First-principles data

r2SCAN gives TiO2 in Pnma a V/N of 16.6 Å³/atom. As measured, TiO2 (P42/mnm) has a volume of 10.40 Å³/atom (diffraction).

BEEF-vdW gives a neutral Ga interstitial in In3GaP2As2 in Fmm2 (32-atom cell, from the pure elements) (remark: doubtful: it includes the strain energy of another functional's geometry) an E_f of 2.74 eV.

PBEsol predicts that Au3Ag2 intermetallic in I4/mmm has an enthalpy of formation of -0.05 eV/atom.

PBEsol predicts that SrSi7P10 in P1 has a calculated widest DOS gap near the Fermi level EF of 0.549 eV and a calculated occupied-unoccupied gap of 0.549 eV.